Within HSEsol, a nanosheet of Hf2ZrS6 (-0.75% biaxial strain in its plane) is found to have a calculated bandgap of 1.76 eV.
Within LDA, AgInSn2 [No. 187] is found to have a calculated bandgap of 0.00 eV.
Within SCAN, Ru2PtAg [No. 156] is found to have a calculated bandgap of 0.00 eV.
ordered In0.75Ga0.25Te0.5Se0.5 [No. 156] was studied in HSE03, where its calculated bandgap equals 0.67 eV.
ordered Ta0.75Nb0.25Ru [No. 139] (+2.4% uniaxial strain along [001]) was studied in PBE, where its calculated bandgap equals 0.00 eV.
cubic perovskite CsPbBr3 was studied in HSE06@PBE, where its calculated bandgap equals 2.11 eV.
In experiments on unstrained Cu2S (phase not stated), the band gap is 1.2 eV. Cu2S [Pn-3m] (+3% biaxial strain in the (001) plane) was studied in B3PW91, where its calculated bandgap equals 2.28 eV.
Measurements on unstrained Se (hexagonal, P3121) find a band gap of 1.77 eV. Within PBE+D3(BJ), t-Se (-2% biaxial strain in the (11-20) plane) is found to have a calculated bandgap of 0.56 eV.
Li2HgGeO4 [No. 20] (+1.5% uniaxial strain along [010]) was studied in HSE06@PBE, where its calculated bandgap equals 2.97 eV.
When LaF3 (P-3c1) at ambient pressure is measured, the band gap is 9.7 eV. Within HSE06@PBE, LaF3 [P-3m1] (at 12 GPa) (remark: doubtful: the result may have an error that comes from the set-up or the analysis) is found to have a calculated bandgap of 10.59 eV.
Within PBE0, CuInF4 [No. 12] (-1.6% biaxial strain in the (001) plane) (remark: doubtful: the step to a band edge, which was taken from another method's bands, may not hold here) is found to have a calculated bandgap of 1.19 eV.
GeSi2O6 [No. 21] (-0.5% uniaxial strain along [100]) was studied in r²SCAN, where its calculated bandgap equals 5.41 eV.
Within PBE0, Ba3HfTi2O9 [Cmmm] is found to have a calculated bandgap of 4.33 eV.
Within AM05, CsLaHf2Se6 [No. 187] is found to have a calculated bandgap of 0.00 eV.
Within PBE, GaB2P3 [No. 36] (+2.4% biaxial strain in the (100) plane, other dimensions held) is found to have a calculated bandgap of 0.17 eV.
Measurements on SiO2 (P42/mnm) at ambient pressure find an optical gap of 8.75 eV (single crystal, 290 K, optical absorption threshold). Within PBEsol, stishovite (SiO2) (at 8 GPa) is found to have a calculated bandgap of 5.73 eV.
Within HSE06@PBE, HfZrSi2O8 [I-4m2] is found to have a calculated bandgap of 6.82 eV.
Within PBE, VRu2IrO8 [Imm2] (at 10 GPa) is found to have a calculated bandgap of 0.00 eV.
A nanosheet of PbTiCl3I3 (-1.6% biaxial strain in its plane) was studied in HSEsol, where its calculated bandgap equals 2.18 eV.
Measurements on HgO (Pnma) find a band gap of 1.9 eV (powder). montroydite (HgO) [Pnma] was studied in PBE0, where its calculated bandgap equals 2.98 eV.
Experimentally, Sn3N4 (γ, spinel, Fd-3m) has a band gap of 1.55 eV. Within HSE06@PBE, Sn3N4 [No. 220] is found to have a calculated bandgap of 0.62 eV.
Within HSE06, SbGa2AlP4 [No. 115] is found to have a calculated bandgap of 0.00 eV.
Within PBEsol, ordered In0.25Ga0.5Al0.25P [No. 8] (at 1.5 GPa) is found to have a calculated bandgap of 1.30 eV.
Within optB88-vdW, LiAlTe2 [No. 166] is found to have a calculated bandgap of 0.17 eV.
Within vdW-DF, Ge2As2O5 [P-3m1] (remark: doubtful: so small a gap may close between the k-points) is found to have a calculated bandgap of 0.04 eV.
RuPdIr2Ge4 [No. 6] was studied in PBEsol, where its calculated bandgap equals 0.00 eV.
O3-LiCoO2 (+4.5% uniaxial strain along [0001], other dimensions held) was studied in GW (G0W0 from PBEsol), where its calculated bandgap equals 1.79 eV.
Within GW (G0W0 from PBE), cubic perovskite CsMgF3 is found to have a calculated bandgap of 10.58 eV.
Within HSE06, HfZr2TiO8 [C222] is found to have a calculated bandgap of 4.63 eV.
Fe7Rh4Ni3 [No. 6] (on the lattice of Fe7Co4Ni3) was studied in RPBE, where its calculated bandgap equals 0.00 eV.
LaB2O4Cl [P-1] was studied in HSE06@PBE, where its calculated bandgap equals 7.40 eV.
Within PBE, a nanosheet of Zr3SnS8 (remark: doubtful: the gap is so narrow that the bands may be crossed or inverted) is found to have a calculated bandgap of 0.05 eV.